Simulation summary

Task: estimate the r²SCAN+D3(BJ) result for the He_i (q = 0) defect in LaAg2O4 (space group I4_1/a) (cell size N_atoms = 28).
Answer: electronic density of states near the Fermi level (within about 0.4 eV) 0.441 states/eV per atom

Q: What does r²SCAN+rVV10 give for the Li2SnO3 (100) surface (space group Cmc2_1) (t_film = 10.1 Å)?
A: The ionization energy is 6.53 eV.

Q: What does GAM give for Ga2Al (space group P4/mmm) (remark: doubtful: it relaxed to a cell whose proportions differ from the given one's by over 8%)?
A: The electronic density of states near the Fermi level (within about 0.2 eV) is 0.410 states/eV per atom and the Fermi-surface average of vF is 11.25 10⁵ m/s.

Task: estimate the GGA-PBEsol result for the Be_Fe defect (next to 4 Al and 4 Fe) in D03-ordered Fe3Al (1-in-24 replacement).
Answer: electronic density of states near the Fermi level (within about 0.4 eV) 0.949 states/eV per atom, spin polarization ratio near the Fermi energy -19.54 %, M_tot per cell 43.31 μB and maximum site-projected spin moment 2.353 μB

Task: estimate the HSE result for the Pb_Bi defect (3-fold site) in Bi4As3 (space group R-3m) (1-in-16 replacement).
Answer: substitutional energy -0.29 eV

Q: What does r²SCAN give for the Ba3FeSb2O6 (10-10) surface (space group P-3m1) (t_film = 10.0 Å) (remark: not the ground state; doubtful)?
A: The spin polarization ratio near the Fermi energy is -69.18 %.

Q: What does MACE-MPA-0 (machine-learned potential) give for the V_S (q = 0) defect in BiSO (space group I4/mmm) (30-site supercell, all Δμ = 0 relative to the elemental phases)?
A: The formation enthalpy is 0.56 eV.

Q: What does r²SCAN give for Rb2AgNbS4 (space group Fddd)?
A: The unit-cell parameter a is 5.939 angstrom, the b-axis lattice constant is 13.71 angstrom, the cell parameter along the c axis is 23.70 angstrom, the mass per unit volume is 3.441 g/cm3, the nearest-neighbor distance averaged over all atoms is 2.619 angstrom and the separation of the closest pair of atoms is 2.295 angstrom.
In the lab, Rb2AgNbS4 (Fddd) shows a = 5.931 Å (on the paper's own axes).

Q: What does r²SCAN+D3(BJ) give for a nanosheet of ZrSnS4 (space group C2/m) (2 ML)?
A: The nearest-neighbor distance averaged over all atoms is 2.543 angstrom, the distance between the outermost atomic planes is 8.966 angstrom and the mean spacing of neighbouring layers is 5.935 angstrom.

Q: What does r²SCAN give for the V_Hf (q = 0) defect in Hf2Zr2CN3 (space group R-3m) (cell size N_atoms = 32)?
A: The avg. 1NN radial relaxation around the defect (+ outward, − inward) is 0.122 angstrom and the largest displacement magnitude among host-lattice atoms is 0.124 angstrom.

Task: estimate the HSE result for IrCoGe2 (space group Fm-3m).
Answer: theoretical electronic band gap 0.00 eV

Task: estimate the GGA-PBEsol result for ScVO4 (space group P2/c).
Answer: average volume per atom 10.0 Å³/atom
When ScVO4 (I41/amd) is measured, the volume is 11.72 Å³/atom (diffraction).

Q: What does GGA-PBEsol give for the Zr_In (q = 0) defect in Zr6PdIn (space group Pm-3) (32-site supercell, all Δμ = 0 relative to the elemental phases)?
A: The formation enthalpy is 1.47 eV.

Task: estimate the HSEsol result for Cl substituting for Se (next to 3 Cr and 1 Cu) in CuInCr4Se8 (space group I-4m2) (1 in 16).
Answer: M_tot per cell 24.88 μB and maximum site-projected spin moment 3.317 μB

Task: estimate the DFT-LDA result for the (10-10) surface of AlSnO3 (space group P-31m) (8.6 Å film) (remark: doubtful: it includes the strain energy of another functional's geometry).
Answer: surface energy 1.36 J/m2

Task: estimate the r²SCAN result for the H_i (q = 0) defect in In5Al (space group Cmmm) (cell size N_atoms = 36).
Answer: electronic density of states near the Fermi level (within about 0.4 eV) 0.415 states/eV per atom